EuV2O6(IO3) (Pbcm): theory against experiment

Volume: calculated: r2SCAN 13.81 Å³/atom | experiment: 13.63 Å³/atom (100 K, diffraction)